Computed values

crystal & space group & case & method & remark & result & lab value \\
\hline
monoclinic Fe1 Mn1 O1 Te1 & P2$_1$/m, monoclinic & temperature: 300 K & r²SCAN & metallic, and in good metals electrons carry most of the heat; the lattice part leaves out scattering by electrons, so may be too high & lattice thermal conductivity (a) 2.1 W/(m K); lattice thermal conductivity (b) 4.7 W/(m K); lattice thermal conductivity (c) 1.7 W/(m K) & - \\
rhombohedral K1 O2 Sc1 & R$\bar{3}$m, rhombohedral & temperature: 300 K & r²SCAN & - & lattice thermal conductivity 9.9 W/(m K); isotopically pure lattice thermal conductivity 10 W/(m K); lattice thermal conductivity in 100 nm grains 7.3 W/(m K); lattice thermal diffusivity 4.0 mm²/s; isochoric heat capacity 2.50 MJ/(m³ K); heat capacity weighted anharmonic linewidth percent of frequency 1.9 & - \\
cristobalite-like germanium diselenide & I$\bar{4}$2d, tetragonal & temperature: 300 K & r2SCAN+rVV10 & - & lattice thermal conductivity (a) 3.0 W/(m K); lattice thermal conductivity (b) 3.0 W/(m K); lattice thermal conductivity (c) 4.7 W/(m K) & - \\
Zr2Ni2AlBi & I-42d & at 600 K & r²SCAN & - & lattice thermal conductivity 4.3 W/(m K); isotopically pure lattice thermal conductivity 4.3 W/(m K); lattice thermal conductivity in 100 nm grains 3.0 W/(m K); lattice thermal diffusivity 2.0 mm²/s; isochoric heat capacity 2.16 MJ/(m³ K); heat capacity weighted anharmonic linewidth percent of frequency 1.4 & - \\
cubic Bi1 Ir1 Zr1 & F$\bar{4}$3m, cubic & temperature: 600 K & r²SCAN & - & lattice thermal conductivity 6.0 W/(m K); isotopically pure lattice thermal conductivity 6.0 W/(m K); lattice thermal conductivity in 100 nm grains 3.8 W/(m K); lattice thermal diffusivity 3.2 mm²/s; isochoric heat capacity 1.84 MJ/(m³ K); heat capacity weighted anharmonic linewidth percent of frequency 1.1 & - \\
tetragonal Bi1 Ir1 Ni1 O6 & P4$_2$nm, tetragonal & temperature: 300 K & r2SCAN+U & - & lattice thermal conductivity 11 W/(m K); isotopically pure lattice thermal conductivity 12 W/(m K); lattice thermal conductivity in 100 nm grains 6.4 W/(m K); lattice thermal diffusivity 4.2 mm²/s; isochoric heat capacity 2.72 MJ/(m³ K); heat capacity weighted anharmonic linewidth percent of frequency 1.2 & - \\
orthorhombic Ga1 Rh1 S3 & Pnma, orthorhombic & temperature: 300 K & r²SCAN & - & lattice thermal conductivity 22 W/(m K); isotopically pure lattice thermal conductivity 23 W/(m K); lattice thermal conductivity in 100 nm grains 10 W/(m K); lattice thermal diffusivity 13 mm²/s; isochoric heat capacity 1.74 MJ/(m³ K); heat capacity weighted anharmonic linewidth percent of frequency 0.51 & - \\
half-Heusler VRuSb & F$\bar{4}$3m, cubic & temperature: 600 K & r²SCAN & - & lattice thermal conductivity 7.8 W/(m K); isotopically pure lattice thermal conductivity 7.9 W/(m K); lattice thermal conductivity in 100 nm grains 5.5 W/(m K); lattice thermal diffusivity 3.5 mm²/s; isochoric heat capacity 2.25 MJ/(m³ K); heat capacity weighted anharmonic linewidth percent of frequency 1.3 & - \\
triclinic Cr1 Mn1 O3 & P$\bar{1}$, triclinic & temperature: 600 K & r2SCAN+U & - & lattice thermal conductivity (a) 11 W/(m K); lattice thermal conductivity (b) 10 W/(m K); lattice thermal conductivity (c) 12 W/(m K) & - \\
Yb2Si2O7 & C2/m & at 300 K & r²SCAN & - & lattice thermal conductivity (a) 9.6 W/(m K); lattice thermal conductivity (b) 5.9 W/(m K); lattice thermal conductivity (c) 7.7 W/(m K) & thermal conductivity = 4.45 W/(m K) (295 K), thermal conductivity = 5.5 W/(m K) (polycrystal, 295 K, steady-state thermoreflectance) \\
cubic Ca1 O4 Rh2 & Fd$\bar{3}$m, cubic & temperature: 600 K & r²SCAN & - & lattice thermal conductivity 9.3 W/(m K); isotopically pure lattice thermal conductivity 9.4 W/(m K); lattice thermal conductivity in 100 nm grains 6.3 W/(m K); lattice thermal diffusivity 3.0 mm²/s; isochoric heat capacity 3.08 MJ/(m³ K); heat capacity weighted anharmonic linewidth percent of frequency 1.7 & - \\
tetragonal Mg1 Pd2 Sb2 Zr1 & I$\bar{4}$2d, tetragonal & temperature: 600 K & r²SCAN & - & lattice thermal conductivity (a) 3.9 W/(m K); lattice thermal conductivity (b) 3.9 W/(m K); lattice thermal conductivity (c) 3.9 W/(m K) & - \\
rhombohedral Ge1 I6 K2 O18 & R$\bar{3}$, rhombohedral & temperature: 300 K & r²SCAN & - & lattice thermal conductivity (a) 1.7 W/(m K); lattice thermal conductivity (b) 1.7 W/(m K); lattice thermal conductivity (c) 1.4 W/(m K) & - \\
tetragonal Al1 Cr4 Pd1 S8 & I$\bar{4}$m2, tetragonal & temperature: 300 K & r²SCAN & - & lattice thermal conductivity (a) 9.2 W/(m K); lattice thermal conductivity (b) 9.2 W/(m K); lattice thermal conductivity (c) 9.0 W/(m K) & - \\
monoclinic Mo2 Ni3 O11 Te1 & C2/m, monoclinic & temperature: 600 K & r2SCAN+U & - & lattice thermal conductivity (a) 2.8 W/(m K); lattice thermal conductivity (b) 2.6 W/(m K); lattice thermal conductivity (c) 2.1 W/(m K) & - \\
orthorhombic Se4 Si1 Sr2 & Ama2, orthorhombic & temperature: 300 K & r2SCAN+rVV10 & - & lattice thermal conductivity (a) 0.63 W/(m K); lattice thermal conductivity (b) 0.66 W/(m K); lattice thermal conductivity (c) 0.72 W/(m K) & - \\
Na3AlH6 & P21/c & at 300 K & r²SCAN & - & lattice thermal conductivity 2.3 W/(m K); isotopically pure lattice thermal conductivity 2.3 W/(m K); lattice thermal conductivity in 100 nm grains 1.9 W/(m K); lattice thermal diffusivity 1.2 mm²/s; isochoric heat capacity 2.00 MJ/(m³ K); heat capacity weighted anharmonic linewidth percent of frequency 5.8 & - \\
Rb2NaRhH6 & P-3m1 & at 300 K & r²SCAN & - & lattice thermal conductivity (a) 2.6 W/(m K); lattice thermal conductivity (b) 2.6 W/(m K); lattice thermal conductivity (c) 4.7 W/(m K) & - \\
α-molybdenum ditelluride & - & temperature: 300 K & r2SCAN+rVV10 & - & lattice thermal conductivity 18 W/(m K); isotopically pure lattice thermal conductivity 19 W/(m K); lattice thermal conductivity in 100 nm grains 8.9 W/(m K); lattice thermal diffusivity 12 mm²/s; isochoric heat capacity 1.53 MJ/(m³ K); heat capacity weighted anharmonic linewidth percent of frequency 0.39 & thermal conductivity = 2.5 W/(m K) (single crystal, along c, 300 K, TDTR) \\
rhombohedral Bi1 In3 O8 Sr2 & R3m, rhombohedral & temperature: 300 K & r²SCAN & - & lattice thermal conductivity (a) 4.6 W/(m K); lattice thermal conductivity (b) 4.6 W/(m K); lattice thermal conductivity (c) 3.8 W/(m K) & - \\
BaY2Te4 & Cmcm & at 300 K & r2SCAN+rVV10 & - & lattice thermal conductivity (a) 1.8 W/(m K); lattice thermal conductivity (b) 1.1 W/(m K); lattice thermal conductivity (c) 0.93 W/(m K) & - \\
rhombohedral magnesium thiogallate & R$\bar{3}$m, rhombohedral & temperature: 300 K & r2SCAN+rVV10 & - & lattice thermal conductivity (a) 23 W/(m K); lattice thermal conductivity (b) 23 W/(m K); lattice thermal conductivity (c) 3.2 W/(m K) & - \\
orthorhombic indium tantalate & Pnc2, orthorhombic & temperature: 600 K & r²SCAN & - & lattice thermal conductivity 5.2 W/(m K); isotopically pure lattice thermal conductivity 5.2 W/(m K); lattice thermal conductivity in 100 nm grains 3.8 W/(m K); lattice thermal diffusivity 1.6 mm²/s; isochoric heat capacity 3.16 MJ/(m³ K); heat capacity weighted anharmonic linewidth percent of frequency 3.5 & - \\
SrMgSbF & P4/nmm & at 300 K & r²SCAN & - & lattice thermal conductivity 3.3 W/(m K); isotopically pure lattice thermal conductivity 3.3 W/(m K); lattice thermal conductivity in 100 nm grains 2.4 W/(m K); lattice thermal diffusivity 2.0 mm²/s; isochoric heat capacity 1.65 MJ/(m³ K); heat capacity weighted anharmonic linewidth percent of frequency 2.5 & - \\